According to DFT-r2SCAN, FeSi [C2/m] has a volume of 12.2 Å³ per atom.

At the DFT-r2SCAN level, CrAlF6 [#148] shows a volume of 11.2 Å³ per atom.

According to r2SCAN+rVV10, AlZnCuK2Te4 [#23] has a volume of 29.9 Å³ per atom.

At the DFT-r2SCAN level, Ta3YO9 [#11] shows a volume of 12.4 Å³ per atom.

At the r2SCAN+rVV10 level, Sc8Rb3S12 [#164] shows a volume of 22.4 Å³ per atom.

According to DFT-r2SCAN, AlGa4Ir2Co3 [#12] has a volume of 12.6 Å³ per atom.

In experiments on TlInS2 (P63/mmc), the volume is 23.63 Å³/atom (diffraction). At the DFT-r2SCAN level, TlSe-type thallium indium disulfide shows a volume of 26.1 Å³ per atom.

According to DFT-r2SCAN, ZrTaRu2 [P4/mmm] has a volume of 16.4 Å³ per atom.

At the DFT-r2SCAN level, Rh6Cu3LiO12 [#162] shows a volume of 11.6 Å³ per atom.

At the DFT-r2SCAN level, LaO2H2F [#11] shows a volume of 11.5 Å³ per atom.

At the DFT-r2SCAN level, Al7Cu24Sb [#38] shows a volume of 12.4 Å³ per atom.

At the DFT-r2SCAN level, Ba2S [#164] shows a volume of 46.3 Å³ per atom.

According to DFT-r2SCAN, ordered LiBaMgAlGe0.5Si0.5N4 [#1] has a volume of 12.4 Å³ per atom.

At the r2SCAN+rVV10 level, ordered Mg0.5Cd0.5Te0.75Se0.25 [#5] shows a volume of 32.1 Å³ per atom.

At the DFT-r2SCAN level, WV12Ta6TiS38 [#143] shows a volume of 19.3 Å³ per atom.

According to r2SCAN+rVV10, SnPbPt2Ti2 [#115] has a volume of 20.1 Å³ per atom.

According to DFT-r2SCAN, InCu2Th [#225] has a volume of 19.6 Å³ per atom.

At the DFT-r2SCAN level, Mo6Ni3GaN2 [C2] shows a volume of 12.3 Å³ per atom.

According to DFT-r2SCAN, GaIr3As2 [#62] has a volume of 15.7 Å³ per atom.

At the r2SCAN+rVV10 level, ThBiO [#129] shows a volume of 22.2 Å³ per atom.

According to DFT-HSE06, V7TaLu3SiO24 [#1] has a volume of 11.7 Å³ per atom.

At the PBE0 level, NaMn2FeO6 [C2/m] shows a volume of 12.3 Å³ per atom.

According to DFT-r2SCAN, MnMoNbZr3Ge3 [#31] has a volume of 17.9 Å³ per atom.

In the lab, ZnF2 (P42/mnm) shows a volume of 11.55 Å³/atom (diffraction). According to r2SCAN+rVV10, rutile zinc fluoride [#136] has a volume of 11.4 Å³ per atom.

At the DFT-r2SCAN level, Cu2MgGeO4 [P2/c] shows a volume of 10.9 Å³ per atom.

In the lab, MgTe (P63mc) shows a volume of 32.42 Å³/atom (diffraction). At the r2SCAN+rVV10 level, wurtzite MgTe [P63mc] shows a volume of 33.4 Å³ per atom.

At the r2SCAN+rVV10 level, Sc2LiTe4 [#166] shows a volume of 27.9 Å³ per atom.

At the DFT-r2SCAN level, B5C2N5 [#8] shows a volume of 9.3 Å³ per atom.

According to r2SCANh, FrCa8Ga9Ta2Si6TeO42 [C2] has a volume of 12.6 Å³ per atom.

At the HSEsol level, Sn7InZn8Cu16Te7Se24Cl [#8] shows a volume of 24.0 Å³ per atom.

At the DFT-r2SCAN level, SnTiBa2O6 [#225] shows a volume of 13.4 Å³ per atom.

At the DFT-r2SCAN level, Sc3B5O12 [#53] shows a volume of 8.4 Å³ per atom.